When AgAsSe2 (rocksalt (B1), Fm-3m) is measured, the band gap is 0.9 eV. According to DFT-LDA, AgAsSe2 [R-3m] has a computed VBM–CBM gap of 0.00 eV. Experimentally, Ru2Ge3 (P-4c2) has a band gap of 0.34 eV (high-temperature, thermal gap). At the PBEsol+DMFT at 600 K with a fixed double counting, paramagnetic level, Ru2Ge3 [P-4c2] (on the r2SCAN structure) shows a computed VBM–CBM gap of 0.30 eV. As measured, K2Hg3Sn2S8 (Aea2) has a band gap of 2.39 eV (α, orthorhombic). At the CAM-B3LYP level, K2Hg3Sn2S8 [Aea2] (on the r2SCAN+rVV10 structure) shows a computed VBM–CBM gap of 4.71 eV. In experiments on MnPSe3 (R-3), the band gap is 2.29 eV (295 K, optical transmission). At the B3LYP level, MnPSe3 [R-3] (remark: it relaxed far from the starting structure) shows a computed VBM–CBM gap of 2.97 eV. At the HSE06 hybrid DFT level, CsOH [Cmc21] shows a computed VBM–CBM gap of 5.25 eV. Measurements on Bi2Te3 (R-3m) find a band gap of 0.13 eV (298 K). According to HSE06, corrected for spin-orbit coupling, rhombohedral Bi2Te3 has a computed VBM–CBM gap of 0.09 eV. According to r²SCAN+rVV10, corrected for spin-orbit coupling, half-Heusler HfPdSn [F-43m] has a computed VBM–CBM gap of 0.48 eV. As measured, LiBr (Fm-3m) has an optical gap of 7.2 eV (lowest absorption peak). According to r²SCAN0, NaCl-type LiBr has a computed VBM–CBM gap of 7.47 eV.